Simulation summary

CsLiIn2I8 (space group P-3) / r2SCAN+rVV10 / indium electric field gradient (EFG) asymmetry parameter: 0.00 / absolute value of the nuclear quadrupole coupling constant of indium: 6.06 MHz / highest NQR transition frequency for In: 1.01 MHz
Zr2Cu2Si3 (space group Cmcm) / r2SCAN / reflectance at 450 nm: 50 % / reflectance at 550 nm: 54 % / reflectance at 633 nm: 52 % / reflectance at 650 nm: 51 %
ordered SrTe0.5S0.5 (space group P4/mmm) / r2SCAN+rVV10 / ⟨V_Bader⟩(Sr): 20.0 Å³ / ⟨V_Bader⟩(Te): 48.5 Å³ / ⟨V_Bader⟩(S): 41.2 Å³
Pd4Au3In4 (space group Immm) / r2SCAN / average volume per atom: 18.3 Å³/atom
C36H34O4 (space group P-1) / r2SCAN+rVV10 / calculated band gap: 1.54 eV
rhombohedral BS / r2SCAN+rVV10 / effective hole mass parallel to the ab plane: 1.7 mₑ / hole mass parallel to the c-axis: 0.26 mₑ [expt.: hole mass = 0.93 m_e (in the basal plane, 295 K, micro-ARPES)]
SrAu3 (space group Pnma) / r2SCAN / reflectance at 450 nm: 44 % / reflectance at 550 nm: 50 % / reflectance at 633 nm: 58 % / reflectance at 650 nm: 59 %
Sr3CaCuCo3O12 (space group Pm) / r2SCAN+U / μ_0M_s: 0.41 T / spin polarization at EF: -8 %